Simulation summary

Task: estimate the vdW-DF-cx result for orthorhombic Ba$_3$Cs$_2$O$_{14}$P$_4$ [#19].
Answer: lattice parameter a 8.986 Å, cell length b 9.552 Å and c-axis length 18.739 Å
As measured, it has a = 9.017, b = 9.606, c = 18.689 Å (296 K, diffraction, on the paper's own axes).

Task: estimate the HSE06 result for CrB-type PtZr.
Answer: lattice parameter a 3.386 Å, cell length b 10.412 Å and c-axis length 4.300 Å

Q: What does vdW-DF3-opt2 give for monoclinic NiPS$_3$ [#12]?
A: The lattice parameter a is 5.781 Å, the cell length b is 10.017 Å, the c-axis length is 6.477 Å and the angle β between lattice vectors a and c is 106.80 °.
Measurements on it find a = 5.811, b = 10.089, c = 6.628 Å (monoclinic layered, on the paper's own axes).

Task: estimate the HSEsol result for isoferroplatinum (FePt$_3$).
Answer: lattice parameter a 3.861 Å
Experimentally, it has a = 3.87 Å.

Task: estimate the HSE06 result for BaMgF4 [Cmc21].
Answer: lattice parameter a 4.115 Å, cell length b 14.710 Å and c-axis length 5.858 Å
Experiment gives BaMgF4 (Cmc21) a = 4.124, b = 14.501, c = 5.817 Å (200 K, diffraction, on the paper's own axes).

Q: What does revPBE give for monoclinic Bi$_2$MoO$_6$ [#14] (remark: it relaxed far from the starting structure)?
A: The lattice parameter a is 18.177 Å, the cell length b is 25.274 Å, the c-axis length is 6.094 Å and the angle β between lattice vectors a and c is 95.07 °.

Q: What does PBE give for spessartine (Al$_2$Mn$_3$O$_{12}$Si$_3$)?
A: The lattice parameter a is 11.728 Å.
As measured, it has a = 11.621 Å (garnet, 298 K, X-ray diffraction).

Q: What does HSE06+D3 give for tetragonal NdO$_4$V?
A: The lattice parameter a is 7.291 Å and the c-axis length is 6.389 Å.
Measurements on NdO4V (I41/amd) find a = 7.331, c = 6.436 Å (zircon, powder XRD Rietveld).

Task: estimate the rVV10 result for AlB2-type B$_2$Mg.
Answer: lattice parameter a 3.076 Å and c-axis length 3.517 Å
Experiment gives it a = 3.084, c = 3.522 Å (AlB2 type).

Task: estimate the BEEF-vdW result for triclinic Cu$_6$La$_4$MnS$_{10}$ [#2].
Answer: lattice parameter a 6.677 Å, cell length b 7.365 Å, c-axis length 8.900 Å, unit cell angle ∠(b, c) 83.49 °, angle β between lattice vectors a and c 74.47 ° and lattice angle γ 89.74 °

Task: estimate the r2SCANh result for Bi3FeMo2O12 [C2/c].
Answer: lattice parameter a 16.908 Å, cell length b 11.644 Å, c-axis length 5.268 Å and angle β between lattice vectors a and c 107.38 °

Q: What does LAK give for hexagonal B$_2$V?
A: The lattice parameter a is 2.994 Å and the c-axis length is 3.048 Å.
Experimentally, it has a = 2.99, c = 3.054 Å (polycrystal, X-ray diffraction).

Q: What does HSE06+D3 give for FeGe2 [I4/mcm]?
A: The lattice parameter a is 5.886 Å and the c-axis length is 4.872 Å.
In the lab, FeGe2 (I4/mcm) shows a = 5.9, c = 4.94 Å (tetragonal).

Q: What does revPBE give for L21 AlNi$_2$Zr?
A: The lattice parameter a is 6.163 Å.
When it is measured, a = 6.123 Å (Cu2MnAl type).

Q: What does BLYP give for D03 Fe3Ga [Fm-3m]?
A: The lattice parameter a is 5.854 Å.
In the lab, it shows a = 5.812 Å.

Q: What does r2SCAN+U give for potassium blue bronze (K$_3$Mo$_{10}$O$_{30}$)?
A: The lattice parameter a is 18.500 Å, the cell length b is 7.549 Å, the c-axis length is 10.012 Å and the angle β between lattice vectors a and c is 118.80 °.